First-principles data

1. Sn2IrEu (Cmcm, no. 63): r2SCAN average volume per atom 23.1 Å^3/atom
2. ScLuLi2O4 (P2/c, no. 13): r2SCAN mass density 5.65 g/cm3, ΔE vs. competing phases 11 meV/atom, E_coh 6.06 eV atom⁻¹
3. ThOS (P4/nmm): PBE heat of formation -3.03 eV atom⁻¹
4. chromium oxyhydroxide (R3m, no. 160): PBE average volume per atom 8.8 Å^3/atom; vs lab value: volume = 8.56 Å³/atom (300 K, diffraction)
5. calcium metaborate (I-4, no. 82): r2SCAN heat of formation -2.83 eV atom⁻¹; vs lab value: CaB2O4 (Pbcn): formation enthalpy = -2027.1 kJ/mol (298 K)
6. EuBe2P2 (P-3m1): r2SCAN average volume per atom 16.6 Å^3/atom
7. Mn2AlNbO6 (R3): r2SCAN+U average volume per atom 10.9 Å^3/atom
8. InK2Cl4F (P4/mmm, no. 123): r2SCAN+rVV10 heat of formation -2.16 eV atom⁻¹